Calculations on AgCdZnF5 (Pmmm) (no spin) with r²SCAN+U yield a calculated E$_{gap}$ of 1.9 eV. Measurements on PrAlO3 (R-3c) find a volume of 10.78 Å³/atom (diffraction). Calculations on rhombohedral praseodymium aluminate with HSE yield a V/N of 11 Å³ per atom. With r²SCANh, we obtain for SrPbSe$_{2}$ (R-3m, rhombohedral) a V/N of 30 Å³ per atom. With r²SCAN+U+rVV10, we obtain for RbVWBr$_{6}$ (P2$_{1}$/m, monoclinic) an E$_{f}$ of -1.1 eV/atom. Calculations on LiMn$_{2}$Ir$_{4}$Ga (R-3m, rhombohedral) with r²SCAN yield a largest site-resolved magnetic moment of 3.41 μ_B, a μ$_{0M}$ of 0.00 T, a magnitude of the spin polarization at the Fermi level of 0.0 % and an energy by which FM order is favored over the best competing order of -132 meV per magnetic atom. Calculations on Cs$_{2}$NaPbCl$_{6}$ (Fm-3m, cubic) with r²SCAN+rVV10 (remark: the magnetic order is undecided) yield a largest site-resolved magnetic moment of 0.16 μ_B, a μ$_{0M}$ of 0.00 T, a magnitude of the spin polarization at the Fermi level of 0.0 % and an energy by which FM order is favored over the best competing order of -2.4 meV per magnetic atom. Calculations on ScZr$_{2}$NbCo$_{2}$ (Fmm2, orthorhombic) with GGA-PBEsol yield a V/N of 17 Å³ per atom. Calculations on Ag$_{2}$CuVTe$_{4}$ (P-42m, tetragonal) with r²SCAN yield an E$_{f}$ of -0.2 eV/atom.